B2 NpAs by rVV10 → ν_H 0.424, polycrystalline longitudinal sound velocity 3.005 km s⁻¹, transverse acoustic velocity v_T in polycrystalline form 1.093 km s⁻¹, elastic-constant Debye temperature T_D 131.2 K
RuNbLiGe [F4̄3m], lattice fixed to that of LiNbRuSi by GAM → ν_H 0.289, polycrystalline longitudinal sound velocity 6.448 km s⁻¹, transverse acoustic velocity v_T in polycrystalline form 3.512 km s⁻¹, elastic-constant Debye temperature T_D 493.4 K
Sr3SnSe [Pm-3m] by r2SCAN → ν_H 0.224, polycrystalline longitudinal sound velocity 3.892 km s⁻¹, transverse acoustic velocity v_T in polycrystalline form 2.321 km s⁻¹, elastic-constant Debye temperature T_D 225.8 K
CuSr₂Sb [Fm3̄m] by WC → ν_H 0.244, polycrystalline longitudinal sound velocity 3.682 km s⁻¹, transverse acoustic velocity v_T in polycrystalline form 2.142 km s⁻¹, elastic-constant Debye temperature T_D 230.6 K
Mn2Ga2Se5 [P-3m1] by LDA (remark: not the ground state) → ν_H 0.291
SnSrS₃ [Pm3̄m], P = 12 GPa by PBEsol → ν_H 0.332, polycrystalline longitudinal sound velocity 6.057 km s⁻¹, transverse acoustic velocity v_T in polycrystalline form 3.035 km s⁻¹, elastic-constant Debye temperature T_D 364.5 K
Ir₇Ti [Fm3̄m] by r2SCAN → ν_H 0.246, polycrystalline longitudinal sound velocity 5.612 km s⁻¹, transverse acoustic velocity v_T in polycrystalline form 3.259 km s⁻¹, elastic-constant Debye temperature T_D 443.4 K
Li₃N [Pm3̄m] by LDA → ν_H 0.261, polycrystalline longitudinal sound velocity 8.856 km s⁻¹, transverse acoustic velocity v_T in polycrystalline form 5.037 km s⁻¹, elastic-constant Debye temperature T_D 690.9 K; vs measured: Li3N (alpha, hexagonal, P6/mmm): Debye temperature = 670 K (single crystal, calorimetric, heat-pulse relaxation calorimetry)
NiCo₂Fe [I4̄m2] by r2SCAN → ν_H 0.327, polycrystalline longitudinal sound velocity 5.976 km s⁻¹, transverse acoustic velocity v_T in polycrystalline form 3.031 km s⁻¹, elastic-constant Debye temperature T_D 455.8 K
rock salt ZnTe [Fm3̄m] by LDA → ν_H 0.318, polycrystalline longitudinal sound velocity 3.885 km s⁻¹, transverse acoustic velocity v_T in polycrystalline form 2.009 km s⁻¹, elastic-constant Debye temperature T_D 239.8 K; vs measured: ZnTe (F-43m): Poisson's ratio = 0.3, longitudinal speed of sound = 3.8 km/s (298 K), Debye temperature = 220 K
TiLu₃O [Pm3̄m] by SevenNet-0 (machine-learned potential) → ν_H 0.277, polycrystalline longitudinal sound velocity 3.670 km s⁻¹, transverse acoustic velocity v_T in polycrystalline form 2.039 km s⁻¹, elastic-constant Debye temperature T_D 248.9 K
GaFeMnV [F4̄3m] by PBEsol → ν_H 0.286, polycrystalline longitudinal sound velocity 6.841 km s⁻¹, transverse acoustic velocity v_T in polycrystalline form 3.747 km s⁻¹, elastic-constant Debye temperature T_D 551.2 K